First-principles data

Compound  Symmetry  Case  Functional  Calculated band gap Eg [eV]  experiment
YInO₃  Cm  -  DD-PBE0  4.32  YInO3 (P63cm): band gap 3.8 eV (powder, diffuse reflectance edge)
Zn₃CdS₂Se₂  Cm  -  M06-SX  2.53  -
Zn₄TaNbN₆  Cm  -  rev-vdW-DF2  1.98  -
SrTaP₂O₈  C2/m  -  MN15-L  0.00  -
ZrTiAgIn  P4mm  -  hybrid DFT (HSE06)  0.00  -
Sn₃Si₅  R3m  lattice fixed to that of Ge₃Si₅  MGGAC  0.00  -
CsAlO₂  I4₁/amd  -  M06-SX  6.81  -
BeCd₃Te₄  I4̄2m  -  GW (G0W0 from r2SCAN)  2.23  -